CsNaRhH₅ [Ama2, orthorhombic] by DFT (r2SCAN) → formation energy -0.33 eV per atom
Ba₂Pb [P4/nmm, tetragonal] by DFT (PBE) → density 5.66 g/cm³, energy above competing phases 71 meV/atom, cohesive energy 2.72 eV/atom, states at Fermi level 0.24 per eV per atom
Rb₂LiVO₄ [Cmc2₁, orthorhombic] by hybrid DFT (HSE06) → theoretical band gap 5.64 eV; vs experiment: band gap 3.8 eV (orthorhombic Cmc21, powder, UV-vis-NIR diffuse reflectance)
Tb₂CuO₄ [I4/mmm, tetragonal] by DFT (r2SCAN) → density 8.51 g/cm³, energy above competing phases 9 meV/atom
K₃Bi₂(AsO₄)₃ [C2/c, monoclinic] by DFT (r2SCAN) → theoretical band gap 4.11 eV
AgSiBTe₄ [I4̄, tetragonal] by r²SCAN+rVV10 → formation energy 0.03 eV per atom
Lu2ReO4F5 [C2/c] by DFT (r2SCAN) → formation energy -3.27 eV per atom
SrCaO2 [R-3m] by Pollmann-Büttner model on r²SCAN+rVV10, with the ions' screening → binding energy of the direct exciton with the ions' screening 0.1522 eV, radius of the direct exciton with the ions' screening 5.0 Å
SmOBr [P4/nmm] by r²SCAN+rVV10 (remark: 4f levels left out) → theoretical band gap 4.86 eV
Rb₃(CO₃)F [R3̄c, rhombohedral] by r²SCAN, of the electrons alone, at long wavelengths → refractive index 1.508, birefringence 0.080
RbFeSe₂ [Immm, orthorhombic] by hybrid DFT (HSE06) → theoretical band gap 1.92 eV
TiPd₃ [I4/mmm, tetragonal] by DFT (r2SCAN) → formation energy -0.65 eV per atom; vs experiment: TiPd3 (P63/mmc): formation enthalpy -260 kJ/mol